Calculated properties

* InNaS2 (R-3m, no. 166): r2SCAN+rVV10 volume 20.6 Å³/atom [measured: volume 20.76 Å³/atom (diffraction)]
* baddeleyite-type NbON (P21/c), start: HSE06: G₀W₀@HSE06 (with r2SCAN's spin-orbit coupling added) smallest direct quasiparticle gap from G0W0 on top of HSE06, including SOC 2.92 eV, minimum direct gap minus fundamental gap (G0W0 on HSE06, with spin-orbit coupling) 0.11 eV
* MoO7SeZn2 (P21, no. 4): HSE06 hybrid DFT calculated minimum direct energy gap 5.38 eV, mass per unit volume 4.37 g/cm^3, signed distance to the hull of all other phases (positive above) -3 meV/atom [measured: density 4.545 g/cm³ (monoclinic, X-ray density)]
* AgAuZn2 (Fm-3m), (111) surface: r2SCAN meta-GGA work function φ 4.22 eV
* GeS (Cmc21, no. 36): HSE06 hybrid DFT calculated Eg 1.54 eV [measured: GeS (orthorhombic layered alpha-GeS, Pnma): band gap 1.69 eV (0 K, optical absorption)]
* CuHg2InSe4 (I-42m, no. 121), temperature: 300, mass of: Hg, mass: 89.0: Boltzmann equation in r2SCAN, with Hg's mass set to 89 mean phonon Γ/ω at room temperature (r2SCAN BTE, atomic mass of one species altered) 6.58 %, coherence fraction κC/(κP + κC) at room temperature from r2SCAN BTE calculations with one element's mass modified 9.17 %, 4-phonon to total scattering rate ratio τ_4ph⁻¹/τ_tot⁻¹ for heat-carrying modes with one element's mass rescaled (phonon BTE, r2SCAN, 300 K) 34.7 %, phonon mean free path at 50% cumulative lattice thermal conductivity at room temperature (BTE, r2SCAN, one element's mass changed) 41.0 nm
* Na2O7Sn3 (Pnma, no. 62): r2SCAN, harmonic r2SCAN-calculated lowest optical vibrational frequency at Γ (minus sign for imaginary modes) 11 1/cm, r2SCAN maximum zone-center phonon frequency without the nonanalytic correction 767 1/cm, lowest wavenumber of the cell-doubling phonons calculated with r2SCAN (negative if imaginary) 12 1/cm, largest imaginary phonon frequency (r2SCAN, given as negative, 0 if none) 0 1/cm, highest r2SCAN phonon frequency 769 1/cm, phonon DOS centroid (r2SCAN) 336 1/cm
* CNb3Re2 (111) surface (P4132, no. 213): r2SCAN meta-GGA surface energy 2.76 J m-2
* Mg2TeSe (R3m): derived from AMSET without the carriers' screening of phonons (r2SCAN's bands fitted to HSE06's, with spin-orbit coupling), and from the phonons' Boltzmann equation (r2SCAN+rVV10) peak p-type ZT at 600 K with the lattice thermal conductivity scaled from 300 K 0.0448
* Sc2O2Se (P63/mmc): HSE06 hybrid DFT 300 K lattice thermal conductivity (LTC) along a from the Peierls–Boltzmann equation using HSE06 13.00 W/mK, κph,b (300 K, HSE06 BTE) 13.00 W/mK, lattice part of the thermal conductivity parallel to c at room temperature (Boltzmann transport theory, HSE06 hybrid DFT) 12.41 W/mK, thermal-conductivity-weighted median phonon mean free path at room temperature from HSE06 BTE calculations 25.5 nm, isotopically pure mean κL at room temperature (HSE06, BTE) 13.22 W/mK, relative weight of the four-phonon channel in the scattering of phonons that carry heat, from HSE06-based Boltzmann transport at room temperature 4.2 %
* FNO (P21/m, no. 11): HSE06 hybrid DFT calculated minimum direct energy gap 4.75 eV
* IrNiP (111) surface (F-43m, no. 216), spin polarization neglected: r2SCAN meta-GGA surface energy 1.49 J m-2